Crystal & Symmetry & System & Method & Remark & Volume [A^3/atom] & measured \\
\hline
clausthalite (PbSe) & - & - & DFT-LDA & - & 28 & volume = 28.45 Å³/atom (120 K, diffraction) \\
V$_2$S$_3$Se & Pm, monoclinic & - & rVV10 & - & 18 & - \\
InAlTe$_2$ & Cc, monoclinic & - & PET-OMAD-S (machine-learned potential) & - & 30 & - \\
Mo$_3$Au$_2$ & I4/mmm, tetragonal & - & PET-OMAD-S (machine-learned potential) & - & 16 & - \\
LuZnSn2 & P4/nmm & - & r2SCAN meta-GGA & - & 22 & - \\
NbNi$_2$Si$_2$ & I4/mmm, tetragonal & - & DFT (PBEsol) & - & 13 & - \\
B19 NbPt & - & - & DFT-LDA & - & 16 & - \\
IrSn2 & Fm-3m & - & revTPSS & - & 21 & volume = 21.22 Å³/atom (diffraction) \\
Hf$_3$In$_3$Al$_2$ & P$\bar{6}$2m, hexagonal & - & HSE06 hybrid DFT & - & 21 & - \\
In2GaBAs4 & Pmm2 & - & DFT (PBEsol) & - & 23 & - \\
FeIn$_3$ & P4$_2$/mnm, tetragonal & - & r2SCAN meta-GGA & - & 21 & - \\
VRe$_2$ & I4/mmm, tetragonal & - & HISS & - & 14 & - \\
HfSTe & C2/m, monoclinic & - & r2SCAN+rVV10 & - & 28 & - \\
ScLiGa2 & R-3m & - & r2SCAN meta-GGA & - & 18 & - \\
SnSe$_2$O$_6$ & P2$_1$/c, monoclinic & (100) biaxial strain, ε = -1.2% & DFT-LDA & - & 14 & - \\
W$_2$NbVTe$_8$ & Imm2, orthorhombic & - & rVV10 & - & 27 & - \\
Sr$_2$CdO$_3$ & I4/mmm, tetragonal & at a pressure of 16 GPa & DFT (PBEsol) & - & 14 & - \\
beta-Ga$_2$Se$_3$ & Cc, monoclinic & - & r2SCAN meta-GGA & - & 25 & volume = 24.56 Å³/atom (diffraction) \\
AgSbSe & Pmn21 & - & rev-vdW-DF2 & - & 25 & - \\
Cs$_2$K$_3$LiF$_6$ & C2, monoclinic & - & PET-MAD-S 1.6 (machine-learned potential) & - & 21 & - \\
HfTa$_3$CN$_3$ & Pm$\bar{3}$m, cubic & - & DFT (PBEsol) & - & 11 & - \\
Mg$_2$Cd$_5$Se$_7$ & R3m, rhombohedral & - & MACE-MPA-0+D3(BJ) (machine-learned potential) & - & 28 & - \\
Ag$_2$UO$_4$ & I4/mmm, tetragonal & - & DFT (PBEsol) & - & 15 & - \\
LuScAu2O6 & P2/m & +1.5% biaxial strain in the (100) plane & r2SCAN meta-GGA & - & 14 & - \\
RbKNaBi & F-43m & - & DFT-LDA & - & 33 & - \\
Si$_5$CGe$_4$ & R3m, rhombohedral & -2% strain applied along the [0001] axis & SevenNet-l3i5 (machine-learned potential) & - & 19 & - \\
TiIrCoGe & I$\bar{4}$m2, tetragonal & +1% strain applied along the [001] axis & r2SCAN+rVV10 & - & 13 & - \\
Ga3PAs2 & P3m1 & - & GFN1-xTB (tight binding) & - & 23 & - \\
NiIr3Co4 & C222 & - & DFT (PBEsol) & doubtful: it relaxed to a cell whose proportions differ from the given one's by over 8% & 12 & - \\
GeSi$_6$C & R3m, rhombohedral & at a pressure of 5 GPa & r2SCAN meta-GGA & - & 17 & - \\
MgHfN$_2$ & R$\bar{3}$m, rhombohedral & -1% strain applied along the [0001] axis & OFR2 & - & 11 & - \\
Mg$_4$ZnSSeTe$_3$ & Cm, monoclinic & - & HSE06 hybrid DFT & - & 29 & - \\